Computed values

We ran r²SCAN on α-PbO2-type titanium dioxide and found that its unit cell dimension a is 4.545 angstrom, its lattice parameter b is 5.513 angstrom and its c-axis lattice parameter is 4.894 angstrom. As measured, it has a = 4.531, b = 5.501, c = 4.906 Å (powder, on the paper's own axes). We ran HSE on Cd2HgSeTe2 (Cm) and found that its unit cell dimension a is 15.06 angstrom, its lattice parameter b is 4.552 angstrom, its c-axis lattice parameter is 6.412 angstrom, its crystallographic density Dx is 6.340 g/cm³, its ⟨dNN⟩ is 2.727 angstrom and its β (conventional cell) is 115.2 degrees. When VNi2Al3 (P4/mmm) is calculated with r²SCAN, the unit cell dimension a is 2.777 angstrom and the c-axis lattice parameter is 9.729 angstrom. When Ca2NbN3 (C2/c) is calculated with r²SCAN, the unit cell dimension a is 10.36 angstrom, the lattice parameter b is 6.739 angstrom, the c-axis lattice parameter is 5.954 angstrom, the crystallographic density Dx is 3.853 g/cm³, the ⟨dNN⟩ is 2.102 angstrom and the β (conventional cell) is 116.9 degrees. We ran r²SCAN on MgCd3Te4 (P-43m) and found that its unit cell dimension a is 6.534 angstrom. We ran r²SCAN on a bromine dopant on a nitrogen site (BrN) (site 1 of 2) in hexagonal ditantalum nitride (P-31m) (1 in 9) and found that its unit cell dimension a is 5.398 angstrom, its c-axis lattice parameter is 4.987 angstrom, its average distance from the dopant site to its 6 nearest neighbors is 2.409 angstrom and its relative change in mean atomic volume is 5.263 %. When YZrBi (I4/mmm) is calculated with r²SCAN, the unit cell dimension a is 4.334 angstrom, the c-axis lattice parameter is 16.98 angstrom, the crystallographic density Dx is 8.107 g/cm³, the ⟨dNN⟩ is 3.117 angstrom and the shortest interatomic distance d_min is 3.064 angstrom. We ran r²SCAN on a nickel dopant on a tin site (NiSn) in kesterite CZTSe (I-4) (1 in 5) and found that its unit cell dimension a is 5.655 angstrom, its c-axis lattice parameter is 11.31 angstrom, its average distance from the dopant site to its 4 nearest neighbors is 2.355 angstrom and its relative change in mean atomic volume is -2.169 %. When Mg2La2Sb2N (I4/mmm) is calculated with r²SCAN, the unit cell dimension a is 4.580 angstrom and the c-axis lattice parameter is 16.13 angstrom. We ran GGA-PBEsol on CrRuIrGa (F-43m) (remark: not the ground state) and found that its unit cell dimension a is 5.965 angstrom, its crystallographic density Dx is 12.99 g/cm³, its ⟨dNN⟩ is 2.583 angstrom and its shortest interatomic distance d_min is 2.583 angstrom. When Y2ZnIn (Fm-3m) is calculated with r²SCAN, the unit cell dimension a is 7.340 angstrom, the crystallographic density Dx is 6.013 g/cm³, the ⟨dNN⟩ is 3.178 angstrom and the shortest interatomic distance d_min is 3.178 angstrom. When In substituting for Al in Mg2AlBiO6 (R3) (1 in 4) is calculated with r²SCAN, the unit cell dimension a is 5.206 angstrom, the c-axis lattice parameter is 13.93 angstrom, the average distance from the dopant site to its 6 nearest neighbors is 2.134 angstrom and the relative change in mean atomic volume is 2.910 %. We ran r²SCAN on Ge substituting for Sb (site 6 of 6) in InAl5Sb6 (Pm) (1 in 12) and found that its unit cell dimension a is 7.578 angstrom, its lattice parameter b is 4.374 angstrom, its c-axis lattice parameter is 10.80 angstrom, its average distance from the dopant site to its 4 nearest neighbors is 2.497 angstrom and its relative change in mean atomic volume is -1.934 %. When Ag3GeS4 (I-42m) is calculated with r²SCAN, the unit cell dimension a is 5.658 angstrom and the c-axis lattice parameter is 11.18 angstrom. We ran HSE on tin monoselenide (I4/m) and found that its unit cell dimension a is 11.88 angstrom, its c-axis lattice parameter is 3.928 angstrom, its crystallographic density Dx is 4.735 g/cm³, its ⟨dNN⟩ is 2.705 angstrom and its shortest interatomic distance d_min is 2.705 angstrom. When SnSe (orthorhombic, Pnma) is measured, the density is 6.18 g/cm³. We ran r2SCAN+D3(BJ) on Sb2AsTe2 (C2/m) and found that its unit cell dimension a is 11.82 angstrom, its lattice parameter b is 4.168 angstrom, its c-axis lattice parameter is 13.53 angstrom, its crystallographic density Dx is 6.279 g/cm³, its ⟨dNN⟩ is 2.725 angstrom and its β (conventional cell) is 114.5 degrees. We ran GGA-PBEsol on a barium dopant on a titanium site (BaTi) in tetragonal PTO (P4mm) (1 in 8) and found that its unit cell dimension a is 3.811 angstrom, its c-axis lattice parameter is 4.873 angstrom, its average distance from the dopant site to its 5 nearest neighbors is 2.526 angstrom and its relative change in mean atomic volume is 11.43 %. We ran r²SCAN on TiNb2Mo (Fm-3m) and found that its unit cell dimension a is 6.467 angstrom. When platinum disulfide (P63mc) is calculated with r2SCAN+D3(BJ), the unit cell dimension a is 3.537 angstrom, the c-axis lattice parameter is 10.61 angstrom, the crystallographic density Dx is 7.493 g/cm³, the ⟨dNN⟩ is 2.385 angstrom and the average interlayer distance d is 5.302 angstrom. In experiments on PtS2 (hexagonal, P-3m1), the density is 7.85 g/cm³ (298 K). When paramontroseite vanadium dioxide is calculated with GGA-PBEsol, the unit cell dimension a is 9.261 angstrom, the lattice parameter b is 2.811 angstrom and the c-axis lattice parameter is 4.801 angstrom. Experiment gives it a = 9.39, b = 2.93, c = 4.89 Å (diffraction, on the paper's own axes). We ran r²SCAN on an iridium dopant on a ruthenium site (IrRu) in NaBa3Ru2O9 (P63/mmc) (1 in 4) (remark: not the ground state; doubtful) and found that its unit cell dimension a is 5.870 angstrom, its c-axis lattice parameter is 14.52 angstrom, its average distance from the dopant site to its 6 nearest neighbors is 1.941 angstrom and its relative change in mean atomic volume is 0.246 %. When an antimony dopant on a silicon site (SbSi) (site 2 of 3) in SnSi5C6 (R3) (20% Sb) is calculated with r²SCAN, the unit cell dimension a is 5.591 angstrom, the c-axis lattice parameter is 16.19 angstrom, the average distance from the dopant site to its 4 nearest neighbors is 2.132 angstrom and the relative change in mean atomic volume is 9.076 %. We ran r²SCAN on a lithium dopant on a lead site (LiPb) (site 2 of 3) in Pb3TiO5 (P21) (1 in 12) and found that its unit cell dimension a is 5.458 angstrom, its lattice parameter b is 10.45 angstrom, its c-axis lattice parameter is 5.677 angstrom, its average distance from the dopant site to its 4 nearest neighbors is 2.151 angstrom and its relative change in mean atomic volume is -0.615 %. When ScZrAl (I4mm) is calculated with r²SCAN, the unit cell dimension a is 3.186 angstrom and the c-axis lattice parameter is 12.39 angstrom.